Simulation summary

Calculations on Ti3Rh5Al4 (Pmm2) with DFT-r2SCAN yield a density of states N(E) averaged over approximately EF ± 0.4 eV of 0.532 states/eV per atom.

With r²SCAN+D3(BJ), we obtain for C6H4ClNO2 (No. 2) (at 4.5 GPa) a harmonic average of the effective mass of holes over crystal directions of 2.711 m0.

With BEEF-vdW, we obtain for CaINSr (No. 166) an effective mass of electrons of 0.27 m0.

When AgAsCa (P-62m) is measured, the volume is 21.32 Å³/atom (diffraction). Calculations on AgAsCa (No. 187) with DFT (LDA) yield a volume of 21.5 Å3/atom.

Calculations on CaOsCoC2 (I-4m2) with DFT-r2SCAN yield an E_f of 0.06 eV per atom.

Calculations on CdHgTe4Zn2 (No. 38) (Cm order with 46% unlike pairs) with DFT-PBEsol yield a volume of 31.0 Å3/atom.

With DFT-PBEsol, we obtain for Ni2CoIn2 (P3m1) a volume of 15.3 Å3/atom.

With DFT (LDA), we obtain for AlAuCuInTe4 (No. 82) a calculated band gap of 0.00 eV.

With DFT-HSE06, we obtain for NbV3Mo2Si2 (Pmm2) (+1% uniaxial strain along [010]) a density of states N(E) averaged over approximately EF ± 0.2 eV of 0.307 states/eV per atom, an elastic strain energy of 1.669 meV per atom and a uniaxial normal stress (compression negative) of 3.825 GPa.

With DFT (LDA), we obtain for Na3GaI4 (I4/mmm) an effective mass of electrons of 0.30 m0.

With MACE-MPA-0 (machine-learned potential), we obtain for C8Pb3Si3 (No. 160) (remark: doubtful: it relaxed to a cell whose proportions differ from the given one's by over 8%) a softest optical mode frequency at q = 0 (negative if unstable) of 23.51 cm-1.

Calculations on InGaAl2Sb4 (R3m) with SevenNet-l3i5 (machine-learned potential) yield a K0 of 38 GPa.

Calculations on MoTaW2 (No. 225) with vdW-DF2 yield a K0 of 235 GPa.

With DFT-r2SCAN, we obtain for SnGe4SiN8 (Pm) (+5.4% shear strain between [100] and [010]) an effective mass of electrons of 0.26 m0.

Calculations on Al4IrRh3 (No. 123) with MS2 yield a volume of 13.2 Å3/atom.

With DFT-r2SCAN, we obtain for Al3Ni2 (No. 139) a K0 of 155 GPa.